First-principles data

GeSi2 (space group P3m1), Ga substituting for Ge (site 3 of 4), 6.25% Ga by r²SCAN+rVV10 → theoretical widest gap near the Fermi level 0.333 eV, theoretical gap between filled and empty levels 0.000 eV
ZnO, Cu_i⁰, 36-atom cell by PBE+U → theoretical widest gap near the Fermi level 1.095 eV, theoretical gap between filled and empty levels 0.000 eV [expt.: undoped ZnO (P63mc): band gap 3.37 eV (powder, 10 K, photoluminescence)]
alpha-Ge3N4 by PW91 → theoretical widest gap near the Fermi level 1.967 eV, theoretical gap between filled and empty levels 1.967 eV
hexagonal La2O2S (space group P-3m1), Cd substituting for La, 1 in 12 by optB88-vdW → theoretical widest gap near the Fermi level 3.012 eV, theoretical gap between filled and empty levels 0.000 eV